Calculated properties

Experimentally, unstrained N2 (Pa-3) has a highest zone-centre phonon of 2328 cm⁻¹ (Raman). N (P63/mmc) (+4.5% uniaxial strain along [11-20]) was studied in PET-OMAD-S+D3(BJ) (machine-learned potential) (remark: doubtful: it relaxed to a cell whose proportions differ from the given one's by over 8%; without LO-TO splitting), where its highest zone-center phonon equals 2393 cm⁻¹.

NiCu4 (I4/m) ((001)-plane biaxial strain: -1.2%) was studied in EAM (force field) (remark: without LO-TO splitting), where its highest zone-center phonon equals 250 cm⁻¹.

Mg6S5 (C2/m) was studied in r2SCAN (remark: without LO-TO splitting), where its highest zone-center phonon equals 359 cm⁻¹.

Within PBEsol, ordered Ba0.75Ca0.25Te (Cmmm) ((001)-plane biaxial strain: -2%) (remark: without LO-TO splitting) is found to have a highest zone-center phonon of 159 cm⁻¹.

Within PBEsol, Ga4NP2Sb (P3m1) (ε_[1-100] = +1%, uniaxial) (remark: without LO-TO splitting) is found to have a highest zone-center phonon of 588 cm⁻¹.

ZrTiC2 (Pmmn) was studied in PBEsol (remark: without LO-TO splitting), where its highest zone-center phonon equals 665 cm⁻¹.

Within PBEsol, PdCuGa2 (P4/mmm) (remark: without LO-TO splitting) is found to have a highest zone-center phonon of 204 cm⁻¹.

Rb2InGaH4 (Amm2) (on the lattice of K2InGaH4) was studied in PBEsol (remark: without LO-TO splitting), where its highest zone-center phonon equals 1623 cm⁻¹.